SrBa2S3 (space group P-3m1), Y at the Ba position (YBa), 1-in-18 replacement
functional: optB88-vdW
calculated width of the largest electronic gap close to E_F: 2.287 eV
calculated gap between the highest occupied and lowest unoccupied levels: 0.000 eV

MgO (space group Fm-3m), Na substituting for Mg, 1 in 16
functional: PBEsol
calculated width of the largest electronic gap close to E_F: 4.654 eV
calculated gap between the highest occupied and lowest unoccupied levels: 0.000 eV
measured: undoped MgO (Fm-3m): band gap 7.8 eV

NbBr2I2 (space group Immm), Te at the I position (TeI) (site 1 of 2), 1-in-16 replacement
functional: HSE06+SOC
calculated width of the largest electronic gap close to E_F: 1.264 eV
calculated gap between the highest occupied and lowest unoccupied levels: 1.264 eV
total magnetic moment per cell: 0.985 μB
maximum spin magnetic moment on a single atom: 0.429 μB
maximum absolute site-resolved orbital moment m_orb: 0.006 μB

SnPdSe3 (space group C2/m), neutral Sn monovacancy (VSn), supercell of 30 atoms
functional: DD-r2SCANH
remark: doubtful
calculated width of the largest electronic gap close to E_F: 0.713 eV
calculated gap between the highest occupied and lowest unoccupied levels: 0.713 eV
total magnetic moment per cell: 2 μB